Simulation summary

We ran SevenNet-0 (machine-learned potential) on tetragonal LuTaO4 in P-4m2, no. 115 (remark: without LO-TO splitting) and found that its highest phonon wavenumber at q = 0 (without LO–TO splitting) is 678 1/cm.
When ScCu2InO4 in P-3m1 is calculated with SevenNet-l3i5 (machine-learned potential), the bulk modulus is 126 GPa.
We ran PET-OMat-S (machine-learned potential) on cubic RhCu in Pm-3m, no. 221 and found that its volume per atom is 13.1 Å³/atom.
We ran LDA+U on trigonal MgCo7O8 in P3m1, no. 156 (remark: not the ground state) and found that its magnetic moment per atom is 1.31 Bohr magnetons per atom.
When trigonal Mn2BiI in P3m1, no. 156 is calculated with DFT-r2SCAN, the magnetic moment per atom is 0.00 Bohr magnetons per atom.
We ran PET-OMat-S (machine-learned potential) on orthorhombic VCuO4 in Imma, no. 74 (+1% [001] uniaxial strain) and found that its volume per atom is 11.8 Å³/atom.
When orthorhombic Hf2Nb3 in Fmmm, no. 69 (ε_biax = -0.75% in the (100) plane) is calculated with PET-OMat-S (machine-learned potential), the strain energy E_s is 0.656 meV/atom and the average in-plane stress (σ_xx + σ_yy)/2 (tensile > 0) is -0.731 GPa.
When orthorhombic BaSrCoNiO5 in Pmmm, no. 47 is calculated with DFT-r2SCAN, the N(E) within ~0.2 eV of E_F is 0.644 states/eV per atom, the spin polarisation near the Fermi level is -85.67 % and the maximum site-projected spin moment is 2.677 μB.
When rhombohedral AuIn in R-3m, no. 166 is calculated with PBEsol+SOC, the N(E) within ~0.2 eV of E_F is 0.360 states/eV per atom.
When NbVO5 in Pmn21 is calculated with DFT-r2SCAN, the volume per atom is 13.1 Å³/atom.
When L12 La3In (ε_biax = +1% in the (110) plane) is calculated with DFT-r2SCAN, the volume per atom is 33.1 Å³/atom. As measured, unstrained La3In (Pm-3m) has a volume of 32.88 Å³/atom (diffraction).
We ran DFT-PBE on monoclinic Pb3SSeTe in Cm, no. 8 and found that its ΔH_f is -0.47 eV/atom.